Simulation summary

ordered InTe$_{0.5}$Se$_{0.5}$ (P$\bar{6}$m2, hexagonal) by DD-RSH-CAM -> calculated smallest direct gap 0.876 eV
TaLaBa$_{2}$O$_{6}$ (C2/m, monoclinic), -2% isotropic strain within the (001) plane by PBEsol (remark: without LO-TO splitting) -> highest zone-center phonon frequency 782 cm-1
ordered CsVTe0.5S0.5Se2 (No. 1) by PBEsol -> formation energy -0.82 eV/atom
Mo$_{3}$TaTi$_{2}$ (P3m1, trigonal) by LDA -> calculated band gap 0.00 eV
Ga$_{2}$Al$_{2}$GeSb$_{2}$Te (C2, monoclinic) by MS0 -> formation energy -0.21 eV/atom
ordered AlSb$_{0.5}$As$_{0.5}$ (P4/mmm, tetragonal), +1.2% uniaxial deformation along [110] by PET-OMat-S (machine-learned potential) (remark: without LO-TO splitting) -> highest zone-center phonon frequency 262 cm-1
AuCo$_{2}$MnN (P4/mmm, tetragonal), in the MnCo$_{2}$CuN lattice by HSE06 -> calculated band gap 0.00 eV
InAg$_{5}$ (P$\bar{6}$2m, hexagonal) by HSE06 -> formation energy -0.05 eV/atom
Lu3GaC2F4 (Cm) by r2SCAN+D3(BJ) -> mean electronic relative permittivity 5.064, long-wavelength refractive index (mean over directions) 2.250
AlZn$_{2}$ (Cmmm, orthorhombic) by PBEsol -> calculated band gap 0.00 eV
SrCuIn2Sn (I4mm) by PBEsol -> lowest optical phonon at the zone centre (negative if imaginary) 55.52 cm⁻¹, resistivity from phonons at 300 K (in the basal plane) 10.54 μΩ cm, resistivity from phonons at 300 K (along c) 34.57 μΩ cm, electron-phonon coupling constant λ 0.271, electrons' mean free path at 300 K 15.79 nm
ordered CdS$_{0.75}$Se$_{0.25}$ (Cm, monoclinic) by PET-OMat-S (machine-learned potential) -> formation energy -0.64 eV/atom
CuAu$_{2}$SiTe$_{4}$ (I$\bar{4}$, tetragonal) by TASK -> density of states within about 0.2 eV of the Fermi level 0.515 states/eV per atom
Sn2S3 (C2/m) by rVV10 -> density of states within about 0.4 eV of the Fermi level 0.434 states/eV per atom, highest zone-centre vibration of the computed cell 268.8 cm⁻¹
PbInNa$_{2}$ (F$\bar{4}$3m, cubic) by LDA -> density of states within about 0.2 eV of the Fermi level 0.590 states/eV per atom, mean Fermi velocity 6.732 10⁵ m/s, elastic constant C11 28.24 GPa, elastic constant C12 32.46 GPa, elastic constant C44 8.87 GPa
GaB$_{7}$N$_{8}$ (P3m1, trigonal) by PET-MAD-S 1.6 (machine-learned potential) -> energy of mixing from GaN and BN in the P63mc structure 167.4 meV/atom
ZrSe$_{2}$I$_{2}$ (C2/m, monoclinic) by HSE06+D3(BJ) -> bulk modulus 23 GPa
PdAuCa$_{2}$ (P4/mmm, tetragonal) by HSE06 -> elastic Debye temperature 222.1 K
CoFe$_{3}$Sc$_{6}$Mg$_{2}$ (I4mm, tetragonal) by PBEsol -> density of states within about 0.4 eV of the Fermi level 0.859 states/eV per atom, shear modulus (Hill average) 41.57 GPa, Young's modulus (Hill average) 106.3 GPa, highest zone-centre vibration of the computed cell 307.8 cm⁻¹, energy of mixing from MgSc3Co2 and MgSc3Fe2 in the P4/mmm structure -9.239 meV/atom, Poisson's ratio (Hill average) 0.279
In$_{4}$NSb$_{3}$ (P3m1, trigonal) by PBEsol -> volume 29.4 Å³/atom
magnesium metagermanate ilmenite, +3% biaxial strain in (10$\bar{1}$0), no Poisson relaxation by rigid-ion Morse (force field) -> energy relative to the unstrained cell 21.73 meV/atom, mean in-plane stress, positive in tension 10.69 GPa
calcium peroxide (Immm, orthorhombic), -2.25% isotropic strain within the (100) plane by r²SCAN -> longest distance from O to its first shell of neighbours 1.504 Å, strain normal to the (100) plane 2.041 %
kesterite CZTSe, -1% isotropic strain within the (001) plane by PET-MAD-S 1.6 (machine-learned potential) -> volume 23.0 Å³/atom; vs lab value: unstrained Cu2ZnSnSe4 (I-42m): volume 22.93 Å³/atom (diffraction)
W$_{2}$O$_{2}$ClF$_{5}$ (C2/m, monoclinic) by r2SCAN+rVV10 -> volume 13.8 Å³/atom